DFT results

## triclinic Mn₃V₂O₈ (manganese orthovanadate) (space group #2), at the lattice parameters of Zn₃V₂O₈
PBEsol results
largest spin moment on one atom: 3.931 μB
expt.: unstrained Mn3V2O8 (Cmce): ordered moment = 3.9 μB (for Mn, 3.04 K, neutron powder diffraction)

## BeCdGe2P4 (space group I-4)
PET-OMAD-S (machine-learned potential) results
bulk modulus: 79 GPa

## ScGa3Se4Te2 (space group C2)
HSE06 results
density of states within about 0.4 eV of the Fermi level: 0.193 states/eV per atom

## orthorhombic InGa₄As₂Sb₃ (space group #44), +2% (001) biaxial strain, out-of-plane dimension fixed
HISS results
computed band gap: 0.63 eV

## K2SrTa2O7 (space group I4/mmm), at 6 GPa
DSH results
computed smallest direct gap: 5.560 eV

## cubic Be₃HgTe₄ (space group #215), ε_biax = +1.5% in the (110) plane
PBEsol results
volume: 25.5 Å³/atom

## NiRhF6 (space group R-3), +1.2% biaxial strain in the (0001) plane
HSE06 results
computed band gap: 2.03 eV

## cubic AlB₃N₄ (space group #215), uniaxial strain ∥ [111]: +3%
r2SCAN results
lowest optical phonon at the zone centre (negative if imaginary): 468.1 cm⁻¹
mean lattice thermal conductivity at 300 K: 91.25 W/(m K)
lattice thermal conductivity across the c axis at 300 K: 97.01 W/(m K)
lattice thermal conductivity along the c axis at 300 K: 79.72 W/(m K)
mean lattice thermal conductivity at 300 K with a single isotope of each element: 95.30 W/(m K)

## tetragonal CsK₃H₄ (space group #139), ε_biax = +0.8% in the (001) plane
r2SCAN results
energy relative to the unstrained cell: 0.315 meV/atom
mean in-plane stress, positive in tension: 0.241 GPa

## rhombohedral Al₅P₃AsSb (space group #160)
PET-MAD-S 1.6 (machine-learned potential) results
lowest optical phonon at the zone centre (negative if imaginary): 50.78 cm⁻¹
mean lattice thermal conductivity at 300 K: 29.07 W/(m K)
lattice thermal conductivity across the c axis at 300 K: 38.07 W/(m K)
lattice thermal conductivity along the c axis at 300 K: 11.06 W/(m K)
mean lattice thermal conductivity at 300 K with a single isotope of each element: 29.21 W/(m K)

## trigonal Zn₂SeTe (space group #156)
MACE-MPA-0 (machine-learned potential) results
remark: without LO-TO splitting
highest zone-center phonon frequency: 209 cm-1

## trigonal CdTiTeO₆ (space group #149)
HSE06 results
formation energy: -1.78 eV/atom